When La4RuAu intermetallic (C2/c) is calculated with PBEsol, the computed band-gap energy is 0.0 eV.
We ran HSE06 on a (11-20)-oriented film of ScAuIn intermetallic (about 9 Å thick, with Ga for the outermost In) and found that its computed band-gap energy is 0.0 eV.
We ran HISS on Sc2CuGa2 intermetallic (C2/m) and found that its computed band-gap energy is 0.0 eV.
We ran HSE12s on the (10-11) surface of Sc2Hf3N4 (P-3m1) (8.1 Å film) and found that its computed band-gap energy is 0.0 eV.
When the (001) surface of Nb3MoRu (Cmcm) (9.0 Å film) is calculated with PBEsol, the computed band-gap energy is 0.0 eV.
Measurements on ZnIn2Se4 (I-4) find a band gap of 1.82 eV. When zinc indium selenide (ZnIn2Se4) (P3m1) is calculated with HSE06+D3(BJ), the computed band-gap energy is 0.8 eV.
We ran PBEsol on a (11-20) film of SrAlSiH (about 8 Å thick, with Br for the outermost H) and found that its computed band-gap energy is 0.7 eV.
We ran PBEsol on Co3PtNi2Cu2Al8 (I4mm) and found that its computed band-gap energy is 0.0 eV.
We ran r2SCAN+SOC on the (001) face of Pt7Ag4 intermetallic (C2/m) (13.4 Å film) and found that its computed band-gap energy is 0.0 eV.
We ran HSE06 on ordered Ba0.5Sr1.5Zn (C2/m) and found that its computed band-gap energy is 0.0 eV.
When PdAuNiSn2 intermetallic (P3m1) is calculated with r²SCAN, the computed band-gap energy is 0.0 eV.
We ran HSE06 on Ba2Au5Ga intermetallic (I4mm) and found that its computed band-gap energy is 0.0 eV.
When a (100)-oriented film of YPd2Ga intermetallic (about 7 Å thick) is calculated with HISS, the computed band-gap energy is 0.0 eV.
We ran HSE06 on the (10-11) face of In6Al7 intermetallic (R-3m) (14.3 Å film) and found that its computed band-gap energy is 0.0 eV.
When the (100) surface of TiMoVO6 (P42nm) (4.7 Å film) is calculated with PBEsol+DMFT, the computed band-gap energy is 0.0 eV.
We ran r²SCAN on the (010) surface of Li2CaI4 (C2/m) (11.4 Å film) and found that its computed band-gap energy is 3.7 eV.
When In2CrAlO6 (R3) is calculated with LDA, the computed band-gap energy is 0.6 eV.
When the (110) face of calcium yttrium sulfide (CaYS2) (P4/mmm) (8.3 Å film) is calculated with HSE06, the computed band-gap energy is 0.0 eV.
We ran rMS-RPBEl on an atomically thin sheet of zirconium tungsten molybdenum sulfide (ZrWMoS6) (Cm) (1 layer) and found that its computed band-gap energy is 0.4 eV.
We ran HSE06 on the (110) face of Ti5NiGa4 intermetallic (P4/mmm) (7.8 Å film) and found that its computed band-gap energy is 0.0 eV.
We ran HSE06 on L12 Ag3In and found that its computed band-gap energy is 0.0 eV.
When a (100)-oriented film of TaSiP (about 8 Å thick (on the ordered crystal's own axes), with Nb for the outermost Ta) is calculated with HSE06, the computed band-gap energy is 0.0 eV.
When rubidium arsenide (Rb3As2) (C2/c) is calculated with HSE06, the computed band-gap energy is 0.0 eV.
When an atomically thin sheet of tin platinum sulfide (Sn2PtS6) (C2/m) (2 layers) is calculated with optB86b-vdW, the computed band-gap energy is 1.5 eV.
When the (0001) face of TaNi3 intermetallic (R-3m) (6.4 Å film) is calculated with optB88-vdW, the computed band-gap energy is 0.0 eV.
We ran r²SCAN on the (100) face of mercury phosphide (HgP2) (Pna21) (4.9 Å film) and found that its computed band-gap energy is 1.4 eV.
We ran SCAN+rVV10 on lithium actinium phosphide (Li3AcP2) (P-3m1) and found that its computed band-gap energy is 1.0 eV.
We ran HSE06 on the (001) face of iridium bismuth phosphide (IrBiP) (P21/c) (5.9 Å film) and found that its computed band-gap energy is 0.0 eV.
We ran HSE06 on the (100) face of CaAu4Cd2 intermetallic (I4/mmm) (7.1 Å film) and found that its computed band-gap energy is 0.0 eV.
When a (10-10) film of Au5Al (about 13 Å thick ({11-20} on the underlying hexagonal axes), with Cu for the outermost Au) is calculated with r²SCAN, the computed band-gap energy is 0.0 eV.
We ran optB86b-vdW on the (001) face of magnesium boride (MgB4) (Pnma) (11.1 Å film) and found that its computed band-gap energy is 0.0 eV.
We ran LDA on the CaMnAsH (100) surface (P4/nmm) (3.8 Å film) and found that its computed band-gap energy is 0.0 eV.